At the PET-OMat-S (machine-learned potential) level, InCo3N (space group #221) shows an average volume per atom of 11.4 Å3/atom.
At the rSCAN level, ZnLa (space group #221) shows an average volume per atom of 26.4 Å3/atom. Experiment gives it a volume of 26.37 Å³/atom (diffraction).
At the DFT-PBEsol level, Zn3InAlO6 (space group R3m) shows an average volume per atom of 11.4 Å3/atom.
According to DFT-r2SCAN, alpha-Ga4GeO8 (space group #12) has an average volume per atom of 10.9 Å3/atom. As measured, Ga4GeO8 (C2/m) has a volume of 10.84 Å³/atom (diffraction).